First-principles data

According to PBE, InGaAlSb3 (space group P3m1, No. 156) has a wavenumber of the lowest-lying optical phonon at the Brillouin zone centre (negative if imaginary) of 35.33 cm^-1. According to MACE-MPA-0 (machine-learned potential), MoCoSi (space group Pnma, No. 62) has an E_f of -0.51 eV per atom. At the PBEsol level, Pt on the Cr site in NaCrSe2 (space group R-3m, No. 166) (14.3% Pt-doped) (remark: doubtful: the moment doesn't fit the electron count, so bands are partly filled on this k-mesh) shows a total spin magnetic moment of the cell of 18.35 μ_B and a maximum local spin moment of 2.986 μ_B. Experiment gives GaAlO3 (alloy, R-3c) a band gap of 6.45 eV (film, XPS energy-loss onset). According to r2SCAN+rVV10, GaAlO3 (space group P21) has a calculated largest gap near EF of 3.913 eV and a calculated energy gap between occupied and unoccupied states of 3.913 eV.